Benchmark for Zn(C2H3O2)2·2H2O (C2/c)

Volume. Calculations give 8.59 Å³/atom with r²SCAN+rVV10. In the lab it is 9.60 Å³/atom (110 K, diffraction) and 9.86 Å³/atom (292 K, diffraction).